First-principles data

r2SCAN+rVV10 predicts that Nd2BiTe4 [Imma] has a bulk modulus of 38 GPa.
r2SCAN predicts that the potassium dysprosium fluoride KDyF₄ [P4/mmm] has a bulk modulus of 73 GPa.
r2SCAN+rVV10 predicts that GaSbTe [R-3m] has a bulk modulus of 23 GPa.
r2SCAN+U gives Tl₂Ni₂S₃O₁₂ [P2₁3] a bulk modulus of 71 GPa.
r2SCAN gives GeSi₂O₆ [P4₃2₁2] a bulk modulus of 18 GPa.
r2SCAN predicts that ScV₄C₄H [I4/m] has a bulk modulus of 226 GPa.
r2SCAN gives orthorhombic BaSi2 [Pnma] a bulk modulus of 34 GPa. In experiments on it, the bulk modulus is 27.9 GPa.
r2SCAN gives CaPdSi3 [I4mm] a bulk modulus of 99 GPa.
r2SCAN predicts that La8Ti2Nb2W12O51 [P-3] has a bulk modulus of 204 GPa.
r2SCAN gives the strontium titanium oxide Sr₃Ti₃O₈ [Pmma] a bulk modulus of 149 GPa.
r2SCAN predicts that technetium [P6₃/mmc] has a bulk modulus of 322 GPa. As measured, Tc (hcp, P63/mmc) has a bulk modulus of 281 GPa (polycrystal, 298 K).
r2SCAN predicts that Ca7Si2Bi2 [R-3m] has a bulk modulus of 35 GPa.